Calculated properties

Compound & Space group & Functional & Remark & Formation energy from the elements [eV per atom] & experimental value \\
\hline
Nb3Mo5 & P4/mmm & r2SCAN+SOC & - & -0.13 & - \\
Al3CoNi2Ru2 & R3m, rhombohedral & PET-OMat-S (machine-learned potential) & - & -0.45 & - \\
BeMnSeTe & P3m1, trigonal & HSE06 & - & -0.66 & - \\
CaO8P2Si & C2/c, monoclinic & LDA & doubtful: it includes the strain energy of another functional's geometry & -2.97 & - \\
CaSi2Zn2 & I4/mmm, tetragonal & PET-MAD-S 1.6 (machine-learned potential) & - & -0.34 & - \\
Al4BSb5 & I-4m2, tetragonal & HSE06 & - & -0.05 & - \\
monoclinic Cu2GeS3 & Cc, monoclinic & r2SCAN & - & -0.42 & formation enthalpy -213.7 kJ/mol, or -0.3691 eV/atom (298 K, EMF with Cu4RbCl3I2 solid electrolyte) \\
AlO6RuSr2 & Fm-3m, cubic & LDA & not the ground state; doubtful: it includes the strain energy of another functional's geometry & -2.72 & - \\
Al5Ir & P4/mmm, tetragonal & PET-OMat-S (machine-learned potential) & - & -0.30 & - \\
CaMg & Pm-3m, cubic & BLYP & - & -0.12 & - \\
Ga2In2SSe5 & P-3m1, trigonal & r2SCAN+D3(BJ) & - & -0.59 & - \\
HgIn4Sb4Te & R3m, rhombohedral & HSE06 & doubtful: it includes the strain energy of another functional's geometry & -0.24 & - \\